Computed values

Formula	Symmetry	Case	Method	Remark	Electron affinity [eV]	measured
orthorhombic AlIn₂P₃(010) surface	Imm2	film 18.2 angstroms in thickness	GGA-PBEsol	-	4.12	-
rhombohedral ZrSiC₂(11-20) surface	R3m	film 8.2 angstroms in thickness	GGA-PBEsol	-	2.99	-
GeSiO4	Pmn21	(100) surface, 4.2 Å film	LDA	-	7.33	-
rhombohedral InGaPSb(11-20) surface	R3m	film 4.2 angstroms in thickness	GGA-PBE	-	3.62	-
trigonal tin dioxide(0001) surface	P3₂21	film 6.3 angstroms in thickness	GGA-PBEsol	-	6.37	SnO2 (P42/mnm): electron affinity = 4.8 eV
Sb₄SSe₂Te₃	-	two-dimensional crystal	PBE+D3(BJ)	doubtful	4.14	-
trigonal Ga₂TeSe	P3m1	two-dimensional crystal, N = 4 layers	r²SCAN+D3(BJ)	doubtful	3.70	-
ferroelectric lithium tantalate(11-20) surface	R3c	film 7.7 angstroms in thickness	GGA-PBE	-	3.86	-
MgCdTe2	P3m1	(11-20) surface, 4.6 Å film	HSE06@PBE	-	3.04	-
zinc-blende HgSe	F-43m	(110) surface, 11.1 Å film	PBE+D3(BJ)	-	5.00	-
beta-manganese pyrovanadate(110) surface	C2/m	film 5.1 angstroms in thickness	r²SCAN	-	4.90	Mn2V2O7 (phase not stated): electron affinity = 3.9 eV (intrinsically n-doped film, UPS and optical gap)
orthorhombic SnSiO₄(010) surface	Cmmm	film 9.8 angstroms in thickness	RPBE	-	5.54	-
zinc selenide(110) surface	-	film 8.0 angstroms in thickness	HSE	-	3.29	electron affinity = 4.12 eV ((110) face, photoemission ionisation energy minus band gap)
gallium arsenide	-	slab model of the (110) surface, thickness of about 10 Å, with substitution of the outermost As by Sb	GGA-PBE	-	4.11	-
GeSe	-	sheet	HSE	-	3.21	-
AlSc₂N₃	-	slab model of the (10-10) surface, ~8 Å thick ({211} of the parent cubic lattice), outermost Sc replaced by Ga	HSE	-	4.88	-
rhombohedral ZnHg₄Te₅(11-20) surface	R3m	film 9.1 angstroms in thickness	LDA	-	4.24	-
rhombohedral In₂Ga₃Sb₅(11-20) surface	R3m	film 4.4 angstroms in thickness	LDA	-	3.86	-
GaCsS₂-mC16(001) surface	C2/c	film 16.6 angstroms in thickness	PBE+D3(BJ)	-	2.58	-
orthorhombic Ga₃PAs₂(010) surface	Imm2	film 5.9 angstroms in thickness	SCAN	-	4.83	-
trigonal Pb₃SeTe₂(10-10) surface	P-3m1	film 15.5 angstroms in thickness	LDA	-	4.28	-
Pb2Be2MgS5	C2/m	(100) surface, 6.4 Å film	r²SCAN	-	4.56	-
germanium phosphide	-	As substituting for Ge (site 3 of 3) in a sheet, site fraction 1/18	PBE+D3	-	4.40	-
alpha-quartz silica(0001) surface	-	film 9.1 angstroms in thickness	GGA-PBE	-	4.56	SiO2 (amorphous): electron affinity = 0.9 eV (298 K)